How well do first-principles methods describe Tb2InGe2 (P4/mbm)?

Volume: calculated: r2SCAN 22.77 Å³/atom | experiment: 22.50 Å³/atom (120 K, diffraction)